Computed values

Crystal; Symmetry; measured; Theory; Remark; Result
δ′-NbN; -; "NbN (hexagonal epsilon-NbN, P63/mmc): Poisson's ratio 0.272 (ceramic, 300 K, ultrasonic interferometry), longitudinal speed of sound 8.77 km/s (ceramic, 300 K, ultrasonic interferometry), transverse speed of sound 4.91 km/s (ceramic, 300 K, ultrasonic interferometry); NbN (phase not stated): Debye temperature 309 K"; PET-OMAD-S (machine-learned potential); -; "single-crystal elastic constant C44 187.6 GPa; Poisson's ratio (Voigt–Reuss–Hill average) 0.256; longitudinal wave velocity of the polycrystalline aggregate 7.848 km s⁻¹; aggregate shear-wave velocity VS 4.495 km s⁻¹; elastic Debye temperature θD 680.1 K"
tetragonal HgZnCuBS4; I-4; -; SevenNet-l3i5 (machine-learned potential); -; "single-crystal elastic constant C44 37.51 GPa; highest Gamma-point phonon wavenumber of the calculated cell 569.7 cm^-1; Poisson's ratio (Voigt–Reuss–Hill average) 0.327; longitudinal wave velocity of the polycrystalline aggregate 4.560 km s⁻¹; aggregate shear-wave velocity VS 2.310 km s⁻¹; elastic Debye temperature θD 291.8 K"
hexagonal Zn6ZrMg2; P6/mmm; -; SevenNet-l3i5 (machine-learned potential); -; "single-crystal elastic constant C44 15.01 GPa; Poisson's ratio (Voigt–Reuss–Hill average) 0.370; longitudinal wave velocity of the polycrystalline aggregate 4.021 km s⁻¹; aggregate shear-wave velocity VS 1.824 km s⁻¹; elastic Debye temperature θD 237.6 K"
cubic PdScP; F-43m; -; LDA; -; "single-crystal elastic constant C44 66.99 GPa; Poisson's ratio (Voigt–Reuss–Hill average) 0.350; longitudinal wave velocity of the polycrystalline aggregate 5.832 km s⁻¹; aggregate shear-wave velocity VS 2.801 km s⁻¹; elastic Debye temperature θD 365.3 K"
trigonal CrSrF6; P312; -; PET-OMat-S (machine-learned potential); -; "single-crystal elastic constant C44 30.21 GPa; Poisson's ratio (Voigt–Reuss–Hill average) 0.308; longitudinal wave velocity of the polycrystalline aggregate 3.945 km s⁻¹; aggregate shear-wave velocity VS 2.077 km s⁻¹; elastic Debye temperature θD 272.3 K"
SrInGeH; P3m1; -; MACE-MPA-0 (machine-learned potential); -; "single-crystal elastic constant C44 30.17 GPa; Poisson's ratio (Voigt–Reuss–Hill average) 0.252; longitudinal wave velocity of the polycrystalline aggregate 3.774 km s⁻¹; aggregate shear-wave velocity VS 2.172 km s⁻¹; elastic Debye temperature θD 257.6 K"
Mg2HfZrAu4; P4/mmm; -; PET-MAD-S 1.6 (machine-learned potential); -; "single-crystal elastic constant C44 22.89 GPa; Poisson's ratio (Voigt–Reuss–Hill average) 0.399; longitudinal wave velocity of the polycrystalline aggregate 3.011 km s⁻¹; aggregate shear-wave velocity VS 1.235 km s⁻¹; elastic Debye temperature θD 157.0 K"
tetragonal WCu3As2; P-4m2; -; PET-OMat-S (machine-learned potential); -; "single-crystal elastic constant C44 31.79 GPa; Poisson's ratio (Voigt–Reuss–Hill average) 0.354; longitudinal wave velocity of the polycrystalline aggregate 4.380 km s⁻¹; aggregate shear-wave velocity VS 2.084 km s⁻¹; elastic Debye temperature θD 283.0 K"
hexagonal AgScSi; P-6m2; -; MACE-MPA-0 (machine-learned potential); -; "single-crystal elastic constant C44 43.16 GPa; Poisson's ratio (Voigt–Reuss–Hill average) 0.281; longitudinal wave velocity of the polycrystalline aggregate 5.187 km s⁻¹; aggregate shear-wave velocity VS 2.863 km s⁻¹; elastic Debye temperature θD 363.1 K"
tetragonal V2TaC3; P4/nmm; -; PET-OMat-S (machine-learned potential); -; "single-crystal elastic constant C44 158.9 GPa; Poisson's ratio (Voigt–Reuss–Hill average) 0.229; longitudinal wave velocity of the polycrystalline aggregate 7.729 km s⁻¹; aggregate shear-wave velocity VS 4.585 km s⁻¹; elastic Debye temperature θD 704.0 K"
tetragonal Ga4NAs2Sb; I-4; -; SevenNet-l3i5+D3(BJ) (machine-learned potential); -; "single-crystal elastic constant C44 31.94 GPa; Poisson's ratio (Voigt–Reuss–Hill average) 0.354; empirically predicted hardness HV 3.248 GPa; longitudinal wave velocity of the polycrystalline aggregate 4.065 km s⁻¹; aggregate shear-wave velocity VS 1.931 km s⁻¹; elastic Debye temperature θD 237.1 K"
Zr2PdAl3; R-3m; -; EAM (force field); doubtful: it relaxed to a cell whose proportions differ from the given one's by over 8%; "single-crystal elastic constant C44 32.94 GPa; Poisson's ratio (Voigt–Reuss–Hill average) 0.375; longitudinal wave velocity of the polycrystalline aggregate 5.461 km s⁻¹; aggregate shear-wave velocity VS 2.439 km s⁻¹; elastic Debye temperature θD 310.7 K"